First-principles data

orthorhombic VMnGa5 [Cmmm, No. 65] was studied in r2SCAN meta-GGA, where its G equals 70 GPa and its Young's modulus of elasticity equals 172 GPa.
L-Mg2NF was studied in diffusion Monte Carlo on cohesion (with LDA's fixed nodes), where its atomisation energy per atom calculated with diffusion QMC equals 4.20 eV atom⁻¹.
tetragonal LaMg2H7 [P41212, No. 92] was studied in r2SCAN meta-GGA, where its ΔEf equals -0.43 eV atom⁻¹.
HgCd3Te4 [I-42m] was studied in r2SCAN+rVV10, where its G equals 14 GPa and its Young's modulus of elasticity equals 37 GPa.
Within r2SCAN meta-GGA, the (231) surface of Fe4Ni [I4/m] is found to have a γ_surf of 2.58 J/m2.
Within r2SCAN meta-GGA, monoclinic Hf3Ni4As4 [Pm, No. 6] is found to have a total magnetic moment per atom of 0.00 μB per atom.
Within a learned potential, Reuss's bound at 300 K, on a structure that the potential relaxed and DFT didn't, D022 TaNi3 is found to have a KR (300 K, MLIP) of 216.0 GPa.
Within r2SCAN meta-GGA, tetragonal TiIn [P4/mmm, No. 123] is found to have a ΔEf of -0.26 eV atom⁻¹.
Within r2SCAN meta-GGA, cubic LiDy6S8 [Fm-3m, No. 225] is found to have a ΔEf of -2.30 eV atom⁻¹.
alpha-tin(II) diphosphate [P21/c, No. 14] was studied in r2SCAN meta-GGA, where its bulk modulus K equals 26 GPa.
Within r2SCAN meta-GGA, Ni6AlGe [P4/mmm] is found to have a total magnetic moment per atom of 0.16 μB per atom.
Within r2SCAN+U, tetragonal dilithium nickel tetrafluoride [P4122, No. 91] is found to have an average volume per atom of 10.1 Å³/atom.
Within r2SCAN meta-GGA, tetragonal Mn4N3 [I4/mmm, No. 139] is found to have a highest magnetic moment on any atom of 3.34 Bohr magnetons, a μ0M of 0.124 T and a Fermi-level spin polarization magnitude of 46 %.
orthorhombic GdCoGa2 [Cmcm, No. 63] was studied in r2SCAN meta-GGA, where its ΔEf equals -0.47 eV atom⁻¹.
Within DD-r2SCANH with spin-orbit coupling, monoclinic Rb2PbS2 [P21/c, No. 14] is found to have an offset of the lowest direct gap above the band gap computed with DD-r²SCANH of 0.00 eV.
Within HSE06 hybrid DFT, B1 lithium chloride is found to have a calculated bandgap of 7.90 eV. In experiments on LiCl (Fm-3m), the band gap is 9.4 eV (rock salt, mostly low-temperature values).
trigonal Sb3Te2S [P-3m1, No. 164] was studied in rev-vdW-DF2, where its average volume per atom equals 30.1 Å³/atom.
Within r2SCAN meta-GGA, monoclinic Ba2PaBi3 [C2/m, No. 12] (element: N) is found to have an average binding energy of interstitial N of 2.01 eV, a volume expansion upon N insertion of 0.0 % and a ΔE vs. competing phases (N-filled host) of 179 meV/atom.
Within r2SCAN meta-GGA, the (103) face of orthorhombic HfVMo [Imma, No. 74] is found to have a γ_surf of 2.57 J/m2.
Within r2SCAN+rVV10, Ba2CdAs2 [Cmc21] is found to have an average volume per atom of 32.2 Å³/atom. Experiment gives Ba2CdAs2 (Cmc21) a volume of 32.18 Å³/atom (150 K, diffraction).
Within r2SCAN+D4, dimorphite (As4S3) [Pnma] is found to have a total magnetic moment per atom of 0.00 μB per atom.
orthorhombic ZrNiZn4 [Cmcm, No. 63] was studied in r2SCAN meta-GGA, where its density equals 7.59 g/cm^3, its energy above the convex hull of competing phases equals 60 meV/atom, its cohesive energy per atom equals 2.95 eV atom⁻¹ and its DOS at the Fermi level equals 0.45 per eV per atom.
Within r2SCANh, ZrRhSb [P63/mmc] is found to have a calculated bandgap of 0.00 eV.
Within HSE06 hybrid DFT, rhombohedral Ga3VO7 [R3m, No. 160] is found to have a calculated bandgap of 5.00 eV.